MnFeAl₂ (No. 47) by r2SCAN, for the best-conducting or the mean polarisation (remark: above a zero of ε1 at 0.59 eV that is too damped to count) -> energy of the lowest-lying plasmon mode for the most conducting or the mean polarization 17.87 eV
Ba8SrO9 (I4/mmm), wavelength: 248, thickness: 2000, diameter: 80, bias: 5, gap: HSE06, bands: semilocal by HSE06, with r2SCAN's spin-orbit correction -> calculated band gap energy E_g of the photodiode material 3.32 eV
RuSiSe (No. 31) by DFT (r2SCAN) -> mean atomic volume 16.5 Å3/atom
CuPtSbS₃ (No. 19) by r2SCAN+rVV10 -> mean atomic volume 19.3 Å3/atom
Ti₈NbSi₂ (No. 55) by DFT-LDA -> enthalpy of formation -0.36 eV per atom
α-tin selenide (No. 62), temperature: 300 by r2SCAN+rVV10 -> κ_L,c(300 K) from DFT (r2SCAN) + phonon BTE 1.77 W/m·K; vs lab value: thermal conductivity = 1.7 W/(m K) (along c, 300 K, PPMS thermal transport option and laser flash)
LiMgAlF₆ (No. 163) by DFT (r2SCAN) -> net spin moment 0.00 μ_B/atom
LiCuFeSnS₄ (No. 6) by DFT (r2SCAN) -> net spin moment 0.00 μ_B/atom